{"formula": "In2Al5AsSb4P2", "sg": "Cm", "xc": "DFT (PBEsol)", "hole mass (harmonic mean over directions) [m_e]": 0.270}
{"formula": "SnPI", "sg": "P3m1", "xc": "vdW-DF2", "volume [Å³ per atom]": 34}
{"formula": "dimanganese diphosphate (Mn2P2O7)", "sg": "P21/c", "case": "biaxially strained by -0.8% in the (001) plane", "xc": "RPBE", "remark": "not the ground state", "hole mass (harmonic mean over directions) [m_e]": 1.614, "largest spin moment on one atom [μB]": 4.568}
{"formula": "manganese gallium nitride (Mn3GaN)", "sg": "Pm-3m", "xc": "DFT (PBEsol)", "density of states within about 0.2 eV of the Fermi level [states/eV per atom]": 0.675, "spin polarisation near the Fermi level [%]": -30.51, "largest spin moment on one atom [μB]": 0.881, "experiment": "ordered moment = 2.34 μB (cubic, for Mn, 4.2 K)"}
{"formula": "HfTi3C2N2", "sg": "Pmm2", "case": "[010] axis strained by +3%, remaining dimensions unchanged", "xc": "GFN1-xTB (tight binding)", "energy relative to the unstrained cell [meV/atom]": 11.79, "uniaxial stress, positive in tension [GPa]": 10.98}
{"formula": "indium gallium zinc oxide (InGaZnO4)", "sg": "R3m", "case": "biaxially strained by +2.4% in the (0001) plane", "xc": "vdW-DF-cx", "calculated band gap [eV]": 1.0, "experiment": "unstrained InGaZnO4 (R-3m): band gap = 3.5 eV (single crystal)"}
{"formula": "tellurium(IV) oxide (TeO2)", "sg": "P43212", "case": "biaxially strained by -1.6% in the (001) plane", "xc": "DFT (PBE)", "remark": "without LO-TO splitting", "top optical phonon [cm⁻¹]": 729, "experiment": "unstrained TeO2 (P43212): highest zone-centre phonon = 786 cm⁻¹ (single crystal, 85 K, Raman scattering)"}
{"formula": "Au2SnS3", "sg": "Cc", "xc": "DFT (PBEsol)", "calculated smallest direct gap [eV]": 1.216}
{"formula": "LuSc4N5", "sg": "I4/m", "xc": "PET-OMat-S (machine-learned potential)", "remark": "without LO-TO splitting", "top optical phonon [cm⁻¹]": 554}
{"formula": "MgZnO2", "sg": "P3m1", "case": "-2.4% [11-20] uniaxial strain", "xc": "DFT (PBE)", "energy relative to the unstrained cell [meV/atom]": 2.893, "uniaxial stress, positive in tension [GPa]": -3.077}
{"formula": "La3Sc2InN6", "sg": "P3m1", "xc": "DFT (PBE)", "energy of formation [eV per atom]": -1.1}
{"formula": "SnSiO4", "sg": "C2221", "case": "+2% biaxial strain in (001), no Poisson relaxation", "xc": "HSE06@PBE", "calculated smallest direct gap [eV]": 4.884}
{"formula": "Al2NP", "sg": "P-6m2", "xc": "DFT-LDA", "calculated band gap [eV]": 0.3}
{"formula": "GeSiCSn", "sg": "P3m1", "case": "pressurized to 1 GPa", "xc": "r2SCAN+rVV10", "density of states within about 0.2 eV of the Fermi level [states/eV per atom]": 0.167}
{"formula": "Cs2FeGaS4", "sg": "C2", "xc": "SevenNet-l3i5 (machine-learned potential)", "volume [Å³ per atom]": 32}
{"formula": "BaSrHfSnO6", "sg": "P4/nmm", "xc": "r2SCAN meta-GGA", "energy of formation [eV per atom]": -3.0}
{"formula": "TiTaO4", "sg": "P-4m2", "xc": "DFT (PBE)", "remark": "without LO-TO splitting", "top optical phonon [cm⁻¹]": 674}
{"formula": "Li2SbNbO6", "sg": "R-3", "xc": "DFT (PBEsol)", "remark": "without LO-TO splitting", "top optical phonon [cm⁻¹]": 822}
{"formula": "CuMg", "sg": "Pm-3m", "xc": "PET-OMat-S (machine-learned potential)", "volume [Å³ per atom]": 16}
{"formula": "iron monostannide (FeSn)", "sg": "P6/mmm", "case": "using the FeGe cell parameters", "xc": "DFT (PBE)", "density of states within about 0.2 eV of the Fermi level [states/eV per atom]": 0.847, "spin polarisation near the Fermi level [%]": -64.51, "largest spin moment on one atom [μB]": 1.286, "experiment": "unstrained FeSn (hexagonal kagome (CoSn type), P6/mmm): ordered moment = 1.85 μB (for Fe, 100 K)"}
{"formula": "zirconium disulphide (ZrS2)", "case": "ultrathin sheet, uniaxial strain of +1.5% parallel to the shortest primitive vector", "xc": "DFT-LDA", "mean distance to the nearest neighbour [Å]": 2.524, "height between the outermost atoms [Å]": 2.859, "shortest distance from Zr to its first shell of neighbours [Å]": 2.524, "longest distance from Zr to its first shell of neighbours [Å]": 2.536, "transverse strain in the plane [%]": -0.289}
{"formula": "YAl2N3", "sg": "Cmc21", "case": "+2% [010] uniaxial strain", "xc": "DFT-LDA", "calculated smallest direct gap [eV]": 2.266}
{"formula": "In", "sg": "Im-3m", "xc": "PW91", "density of states within about 0.2 eV of the Fermi level [states/eV per atom]": 0.500, "mean Fermi velocity [10⁵ m/s]": 13.82, "shear modulus (Hill average) [GPa]": 2.47, "Young's modulus (Hill average) [GPa]": 7.23, "elastic constant C11 [GPa]": 32.84, "elastic constant C12 [GPa]": 31.91, "experiment": "In (A6 (tetragonal), I4/mmm): shear modulus = 3.63 GPa; In (I4/mmm): Young's modulus = 10.4 GPa (293 K)"}
{"formula": "InAl2GaO6", "sg": "R3", "case": "+3% biaxial strain in (0001), no Poisson relaxation", "xc": "DFT (PBE)", "static permittivity": 17}
{"formula": "VHfSSe3", "sg": "Pm", "xc": "DFT-LDA", "calculated band gap [eV]": 0.0}
{"formula": "AgInFe2Te4", "sg": "I-42m", "xc": "MACE-MPA-0 (machine-learned potential)", "volume [Å³ per atom]": 31}
{"formula": "WNiSi4", "sg": "R-3m", "case": "pressurized to 2.5 GPa", "xc": "DFT (PBE)", "volume [Å³ per atom]": 15}
{"formula": "NbZrCN", "sg": "R3m", "case": "using the HfZrCN cell parameters", "xc": "rev-vdW-DF2", "calculated band gap [eV]": 0.0}
{"formula": "Co2RhNiP2", "sg": "P-62m", "case": "at 5 GPa", "xc": "DFT (PBE)", "volume [Å³ per atom]": 11}
{"formula": "CaZn2P2", "sg": "P-3m1", "case": "biaxially strained by -1% in the (0001) plane", "xc": "DFT (PBEsol)", "remark": "doubtful", "static permittivity": 19}
{"formula": "SnGePCl", "case": "ultrathin sheet, in-plane εxx = εyy = +2.25%", "xc": "HSE03", "calculated smallest direct gap [eV]": 1.621}
{"formula": "Sr4Fe5P5", "sg": "Cmcm", "xc": "DFT (PBE)", "largest spin moment on one atom [μB]": 2.500}